At the GGA-PBEsol level, a neutral H interstitial in TiP (P63/mmc) (32-atom cell) shows a DOS within ~0.4 eV of EF of 0.389 states/eV per atom.

At the WC level, a two-dimensional structure of CNb2S2 shows a DOS within ~0.4 eV of EF of 0.298 states/eV per atom.

At the r²SCAN level, Zn replacing Cu (ZnCu) in As2Cu2Sr (I4/mmm) (site fraction 1/10) shows a DOS within ~0.4 eV of EF of 0.371 states/eV per atom.

According to r²SCAN, a neutral vacancy on the Re sublattice (VRe) (site 1 of 3) in B3Re7 (P63mc) (40-site supercell) has a DOS within ~0.4 eV of EF of 0.471 states/eV per atom.

According to r²SCAN, In replacing Si (InSi) (next to 5 Ge, 1 Mo and 4 W) in Ge4MoSi4W3 (I4mm) (12.5% In substitution) has a DOS within ~0.4 eV of EF of 0.202 states/eV per atom.

At the rev-vdW-DF2 level, a neutral Se-on-Mo antisite in NbMoS2Se2 (P-6m2) (24-atom cell) shows a DOS within ~0.4 eV of EF of 0.570 states/eV per atom.

At the GGA-PBE level, Fe3Ge2RuZn2 (I4mm) shows a DOS within ~0.4 eV of EF of 0.948 states/eV per atom, an electron spin polarization in an energy window around EF of -41.96 % and a max. atomic spin moment ms of 1.837 μB.

At the GGA-PBE level, a (100) slab of Li2Mg (Cmcm) (7.3 Å slab) (remark: doubtful) shows a DOS within ~0.4 eV of EF of 0.583 states/eV per atom.

According to r²SCAN, AsSb6SiZr10 (P-31m) has a DOS within ~0.4 eV of EF of 0.455 states/eV per atom.

At the LAK level, a neutral Si interstitial in NiSi2 (Fm-3m) (24-atom cell) shows a DOS within ~0.4 eV of EF of 0.301 states/eV per atom.

According to RPBE+D3, a neutral Si interstitial (Si_i) in Ag2Si2Sr (I4/mmm) (25-site supercell) has a DOS within ~0.4 eV of EF of 0.255 states/eV per atom.

When Cu2MnS4Sn (I-42m) is measured, the ordered moment is 4.28 μB (single crystal, for Mn, 2 K, single-crystal neutron diffraction). According to GGA-PBE, stannite Cu2MnS4Sn (I-42m) has a DOS within ~0.4 eV of EF of 0.175 states/eV per atom, an electron spin polarization in an energy window around EF of 14.50 % and a max. atomic spin moment ms of 3.910 μB.

At the GGA-PBE level, MoSi3C4 (P3m1) shows a DOS within ~0.4 eV of EF of 0.233 states/eV per atom.

According to GGA-PBE, a neutral Ga vacancy (site 3 of 4) in Ga4Al2N5P (P3m1) (36-atom cell) has a DOS within ~0.4 eV of EF of 0.066 states/eV per atom.

At the r²SCAN level, Ag3AuMg4 (Im-3m) shows a DOS within ~0.4 eV of EF of 0.271 states/eV per atom.

At the rev-vdW-DF2 level, a neutral Ru vacancy (site 1 of 4) in Ru4PdNi3Si4 (Pm) (24-atom cell) shows a DOS within ~0.4 eV of EF of 0.701 states/eV per atom.